Calculated properties

Experiment gives AlN (F-43m) a highest zone-centre phonon of 646 cm⁻¹ (film, infrared spectroscopic ellipsometry). We ran PBEsol on AlN [R3m] (+1.6% uniaxial strain along [0001]) (remark: without LO-TO splitting) and found that its highest-frequency Γ mode without LO–TO splitting is 829 1/cm.
When HfTaWMo [Cmm2] is calculated with PET-OMat-S (machine-learned potential) (remark: without LO-TO splitting), the highest-frequency Γ mode without LO–TO splitting is 182 1/cm.
When Hg4CdSeTe4 [R3m] (+1.2% shear strain between [11-20] and [0001]) is calculated with Stillinger-Weber (force field) (remark: without LO-TO splitting), the highest-frequency Γ mode without LO–TO splitting is 201 1/cm.
We ran AM05 on Bi2MgSrNa2 [P-4m2] (remark: without LO-TO splitting) and found that its highest-frequency Γ mode without LO–TO splitting is 184 1/cm.
We ran HSE06 on KFrCl2 [R-3m] (remark: without LO-TO splitting) and found that its highest-frequency Γ mode without LO–TO splitting is 140 1/cm.
When NiMg5O6 [C2/m] is calculated with r²SCAN (remark: without LO-TO splitting), the highest-frequency Γ mode without LO–TO splitting is 577 1/cm.
Measurements on BCl (P42/nmc) at ambient pressure find a highest zone-centre phonon of 1302 cm⁻¹ (Raman and infrared spectroscopy). We ran PET-OMat-S+D3(BJ) (machine-learned potential) on BCl [P42/nmc] (at 2 GPa) (remark: without LO-TO splitting) and found that its highest-frequency Γ mode without LO–TO splitting is 1405 1/cm.
When MoTa7 [Cmmm] is calculated with r²SCAN (remark: without LO-TO splitting), the highest-frequency Γ mode without LO–TO splitting is 199 1/cm.